trigonal Mg₂InTe₂I₃ (No. 156) by r2SCAN+rVV10 -> cell volume per atom 34 Å³ per atom
MoOsB2C (P63mc) by DFT-PBE -> cell volume per atom 10 Å³ per atom
monoclinic BaPt₂Ga₂ (No. 14) by DFT-r2SCAN -> cell volume per atom 23 Å³ per atom
orthorhombic TaPd₂ (No. 71) by DFT-PBEsol -> cell volume per atom 15 Å³ per atom [measured: volume = 15.36 Å³/atom (diffraction)]
rhombohedral sodium trifluorostannate (No. 161) by DFT-PBEsol -> cell volume per atom 17 Å³ per atom
monoclinic AlSi₃As (No. 9) by DFT-HSE06 -> cell volume per atom 22 Å³ per atom
cubic BaCa₃Pd (No. 221) by DFT-r2SCAN -> cell volume per atom 39 Å³ per atom
orthorhombic strontium hydride fluoride (No. 62) by optB86b-vdW -> cell volume per atom 15 Å³ per atom
rhombohedral BaCa₃Rh₃H₁₂ (No. 166) by DFT-PBEsol -> cell volume per atom 11 Å³ per atom
spinel cadmium indium selenide by DFT-r2SCAN -> cell volume per atom 27 Å³ per atom
hexagonal scandium antimonide (No. 194) by DFT-r2SCAN -> cell volume per atom 26 Å³ per atom [measured: ScSb (Fm-3m): volume = 24.87 Å³/atom (diffraction)]
hexagonal Li₅Cd₃ (No. 193) by r2SCAN+rVV10 -> cell volume per atom 19 Å³ per atom
Li2Sr3Ge3 (Cmcm) by r2SCAN+rVV10 -> cell volume per atom 25 Å³ per atom
tetragonal lithium zinc germanate (No. 119) by DFT-r2SCAN -> cell volume per atom 9 Å³ per atom
cubic CuMg₃O₄ (No. 221) by DFT-r2SCAN -> cell volume per atom 9 Å³ per atom
orthorhombic Y₄ScGaGe₂ (No. 63) by DFT-r2SCAN -> cell volume per atom 25 Å³ per atom